formula, symmetry, system, method, remark, calculated minimum vertical band gap [eV], measured
SiC, P63/mmc, at 4 GPa, HSE, -, 1.104, "SiC (cubic, F-43m) at ambient pressure: smallest direct gap = 6.0 eV (300 K)"
trigonal Sb6TeSe5, P3m1, -, PBE+D3(BJ), doubtful: the gap is so narrow that the bands may be crossed or inverted, 0.127, -
orthorhombic GaInSTe, Pmn2_1, "+3% uniaxial strain along [100], other dimensions held", RPBE, -, 0.957, -
monoclinic Bi2AuAgK4, C2/m, -, r²SCAN, -, 1.447, -
orthorhombic AlGa2N3, Immm, -3% uniaxial strain along [100], TASK, -, 2.917, "AlGa2N3 (alloy, P63mc): band gap = 4.09 eV (film, photoluminescence peak)"
tetragonal Hf2SrBaO6, P4/mmm, +2% uniaxial strain along [110], GGA-PBE, "doubtful: the cells may differ in a second way, such as a distortion that only some of them made, so their differences needn't come from the stated change", 3.922, -
trigonal Al2GaAs3, P3m1, -, GW (G₀W₀@PBE), -, 1.454, -
trigonal Cd2SeTe, P3m1, at 4 GPa, GW (G₀W₀@PBE), -, 1.007, -
GaInTe2, -, 2D sheet, GGA-PBEsol, -, 1.343, -
GaScN2, P3m1, -, B3LYP, -, 3.119, -
wurtzite gallium nitride, -, +2% biaxial strain in the (0001) plane, GGA-PBEsol, -, 1.666, "unstrained GaN (wurtzite, P63mc): band gap = 3.5 eV (300 K)"
tetragonal lead metastannate, P4mm, -, PW91, -, 2.235, "PbSnO3 (Fd-3m): band gap = 2.8 eV (powder, UV-vis diffuse reflectance)"